With r2SCAN+rVV10, we obtain for rhombohedral Al3 Si1 Te2 (R3m) a crystal density of 4.01 g/cm³, an atomization energy per atom of 3.69 eV/atom and an electronic DOS g(EF) of 0.185 per eV per atom. Calculations on the (0001) surface plane of hexagonal Re1 Si4 V1 (P6₄22) with DFT (r2SCAN) (remark: may be polar) yield a surface formation energy of 1.96 J/m^2. Calculations on hexagonal O2 Rb1 Y1 (P6₃/mmc) with G0W0 from r2SCAN yield a calculated Eg (G0W0) of 6.27 eV. With r2SCAN+rVV10, we obtain for Hf6Ga3Ge6SiTe2 (I-4m2) a weighted surface energy γ̄ (Wulff shape) of 0.70 J/m^2, a dominant facet family's share of the equilibrium crystal shape (ECS) area of 70 %, a Wulff shape flatness of 4.71, an elongation ratio of the Wulff shape of 1, a sphericity of the Wulff shape of 0.64 and a formation energy of a 5 nm nanoparticle of -0.448 eV/atom. With DFT (r2SCAN), we obtain for tetragonal Ba1 Cu2 Se2 (I4/mmm) a formation enthalpy of -1.02 eV/atom. Calculations on trigonal ZnSe (zinc selenide) (P3) with hybrid DFT (HSE06) yield a calculated band gap of 2.54 eV. As measured, ZnSe (sphalerite, F-43m) has a band gap of 2.58 eV (at Γ). Calculations on triclinic O10 Sc1 Si2 Sr2 Ta1 (P-1) with hybrid DFT (HSE06) yield an average volume per atom of 13.0 Å^3/atom. Calculations on monoclinic S3 Sc1 Se1 Si1 Tl1 (P2₁) with DFT (r2SCAN) yield a formation enthalpy of -1.20 eV/atom. Calculations on lacunar spinel GaV₄Se₈ (F-43m) with hybrid DFT (HSE06) yield a calculated band gap of 0.00 eV. Experiment gives GaV4Se8 (F-43m) a band gap of 0.17 eV (cubic lacunar spinel, single crystal, 300 K, infrared reflectivity). With r2SCAN+U+rVV10, we obtain for CrOF (Pmmn) a B0 of 84 GPa. With hybrid DFT (HSE06), we obtain for cubic aluminum antimonide a calculated band gap of 1.78 eV. When AlSb (F-43m) is measured, the band gap is 1.6 eV (zincblende, 0 K). With DFT (r2SCAN), we obtain for tetragonal ordered CuGa₀.₅Al₀.₅Te₂ (I-4) an average volume per atom of 27.3 Å^3/atom. With DFT (r2SCAN), we obtain for tetragonal ordered LiGa₀.₅Al₀.₅Ge (P-4m2) a calculated band gap of 0.31 eV. Calculations on 3R-MoS2 (R3m) with r2SCAN+D4 yield a G-modulus of 38 GPa and a modulus of elasticity in tension of 92 GPa. Experimentally, MoS2 (phase not stated) has a Young's modulus of 270 GPa (single and few-layer). Calculations on the (0001) surface plane of hexagonal Mg1 S2 Zr1 (P6₃/mmc) with DFT (r2SCAN) yield a surface formation energy of 1.27 J/m^2. Calculations on hexagonal B10 Hf2 O2 Rb1 Sc2 Y2 (P-6m2) with DFT (r2SCAN) yield a magnetic moment per atom of 0.00 μB per atom.